Compound & Symmetry & Case & Method & Remark & Result & measured \\
\hline
WAsBr & Pm, no. 6 & - & rev-vdW-DF2 & - & near-Fermi-level density of states (DOS, window half-width ≈ 0.4 eV) 0.456 states/eV per atom & - \\
ordered Sn$_{0.5}$Si$_{0.5}$O$_2$ & C222$_1$, no. 20 & - & PBEsol & - & lowest zone-center optical phonon frequency (negative if imaginary) 62.20 cm⁻¹; average high-frequency dielectric constant 2.819 & - \\
CdZnBe$_{10}$O$_{12}$ & P1, no. 1 & - & PBE & - & formation energy -2.36 eV per atom & - \\
ordered GaSb$_{0.5}$As$_{0.5}$ & Pmm2, no. 25 & neutral Sb vacancy defect (site 2 of 2), pure-element reservoirs, 24-atom supercell & PBE & doubtful & energy of formation 2.42 eV & - \\
BaYbPBr & R3m & (11-20) surface, 4.4 Å film & PBE & 4f levels left out & valence band maximum below the vacuum level 3.39 eV & - \\
YScIn2N4 & Pmmm & neutral N interstitial, 32-atom cell & WC & - & net magnetic moment of the simulation cell (spin only) 1 μB; maximum site-projected spin moment 0.286 μB & - \\
(11-20)-oriented TaSiC$_2$ surface & P3m1, no. 156 & 9.6 Å thick & PBEsol & - & surface energy 2.08 J m-2 & - \\
aluminum sulfide & R-3c, no. 167 & neutral S vacancy defect, 30-atom host supercell & HSE06@PBE & - & calculated largest energy gap near the Fermi level 2.308 eV; calculated energy gap between occupied and unoccupied states 2.308 eV & undoped Al2S3 (α, P61): band gap = 4.1 eV (300 K) \\
HfO2 & Pca21 & - & PBEsol & - & a 5.205 angstrom; unit-cell edge length b 4.998 angstrom; unit cell dimension c 5.021 angstrom & - \\
Ga$_8$ZnPt & - & (010) surface slab, about 12 Å thick, orientation given in the ordered crystal's axes, with germanium in place of the outermost gallium & PBE & - & average nearest-neighbor distance 2.619 angstrom; out-of-plane distance between the outermost atoms 9.216 angstrom; separation between a replacement atom and the closest atom in the rest of the thin film 2.663 angstrom & - \\
FeTa$_3$ & Fm-3m, no. 225 & - & PBEsol & - & V/N 15.6 A^3/atom & - \\
(100)-oriented NbTaO$_5$ surface & Pmn2$_1$, no. 31 & 3.9 Å thick & PBEsol & - & E$_{vac}$ − E$_{CBM}$ 3.96 eV & - \\
Sb4S3Se3 & P21/m & - & r²SCAN & - & calculated band-gap energy 1.00 eV & Sb4S3Se3 (alloy, Pnma): band gap = 1.33 eV (nanostructure, optical absorption) \\
(001)-oriented ordered PdTe$_{0.5}$S$_{1.5}$ surface & P2$_1$, no. 4 & 12.4 Å thick & r²SCAN & doubtful: the cells may differ in a second way, such as a distortion that only some of them made, so their differences needn't come from the stated change & work function Φ 4.86 eV & - \\
AlGa$_2$P$_2$Sb & P3m1, no. 156 & - & PET-OMat-S (machine-learned potential) & - & V/N 23.6 A^3/atom & - \\
(110)-oriented NaCl-type rubidium hydride surface & - & 8.4 Å thick & PBE+D3(BJ) & - & valence band maximum below the vacuum level 3.15 eV & - \\
(110)-oriented gallium phosphide surface & - & 5.8 Å thick & LDA & doubtful: it includes the strain energy of another functional's geometry & surface energy 1.04 J m-2 & surface energy = 0.94 J/m² ((110) face, fracture energy, fracture experiments) \\
MoW$_2$S$_3$Se$_3$ & Cm, no. 8 & two-dimensional crystal, number of layers: 1 & PET-OMat-S+D3(BJ) (machine-learned potential) & - & cleaving energy 0.53 J m-2 & - \\
KSbS2 & C2/c & (001) surface, 11.9 Å film & PBE & - & average nearest-neighbor distance 2.630 angstrom; distance between the top and bottom atomic planes of the slab 9.250 angstrom; shortest interatomic distance 2.368 angstrom & - \\
Fe$_2$Lu & Fd-3m, no. 227 & neutral interstitial H, 24-atom host supercell & r²SCAN & - & near-Fermi-level density of states (DOS, window half-width ≈ 0.4 eV) 0.626 states/eV per atom; spin polarization near E$_F$ -33.04 %; net magnetic moment of the simulation cell (spin only) 27.98 μB; maximum site-projected spin moment 2.389 μB & - \\
(10-10)-oriented Al$_6$SbAs$_5$ surface & P31m, no. 157 & 6.1 Å thick & PBEsol & - & E$_{vac}$ − E$_{CBM}$ 4.55 eV & - \\
(100)-oriented MnTaSi$_4$ surface & C2/m, no. 12 & 15.6 Å thick & PBE & - & calculated band-gap energy 0.00 eV & - \\
Ga5PAs2Sb2 & R3m & (11-20) surface, 8.2 Å film & PBEsol & - & surface energy 0.55 J m-2 & - \\
Zn$_3$CdS$_3$O & Amm2, no. 38 & - & PBE+U & doubtful: it includes the strain energy of another functional's geometry & mixing enthalpy with respect to Amm2 CdZn$_3$O$_4$ and Amm2 CdZn$_3$S$_4$ 105.5 meV per atom & - \\
Si$_6$C$_3$Sn$_2$Ge & Cm, no. 8 & - & MACE-MPA-0 (machine-learned potential) & - & formation energy 0.34 eV per atom & - \\
(100)-oriented CsCNO surface & Pnma, no. 62 & 11.7 Å thick & vdW-DF-cx & - & E$_{vac}$ − E$_{CBM}$ 1.85 eV & - \\
NbTa$_3$Si$_4$C$_8$ & I-4m2, no. 119 & - & PBEsol & - & formation energy 0.22 eV per atom & - \\
AlN & F-43m & - & PET-OMat-S+D3(BJ) (machine-learned potential) & - & Voigt–Reuss–Hill shear modulus 126.7 GPa; aggregate Young's modulus Y (VRH) 313.4 GPa; C$_{11}$ 297.0 GPa; C$_{12}$ 148.9 GPa; C$_{44}$ 181.5 GPa; ν$_{VRH}$ 0.236 & AlN (P63mc): shear modulus = 131 GPa (ceramic, average over several tests, plate impact tests), Young's modulus = 350 GPa (typical value), Poisson's ratio = 0.25 (ceramic, 298 K) \\
antimony telluride & - & Br-on-Te substitution (6-fold site) in a sheet, x_Br = 8.33% & HSE06 & - & work function Φ 4.21 eV & - \\
Au & I4/mmm & under +1.6% of biaxial strain in the (001) plane & revPBE+D3(BJ) & - & near-Fermi-level density of states (DOS, window half-width ≈ 0.4 eV) 0.260 states/eV per atom & - \\
TiPdSi2 & Pmn21 & (100) surface, 5.9 Å film & r2SCAN+rVV10 & - & near-Fermi-level density of states (DOS, window half-width ≈ 0.2 eV) 0.614 states/eV per atom & - \\
InGaAsSb & R3m & (11-20) surface, 8.6 Å film & CHGNet 0.3.0 (machine-learned potential) & - & surface energy 0.17 J m-2 & - \\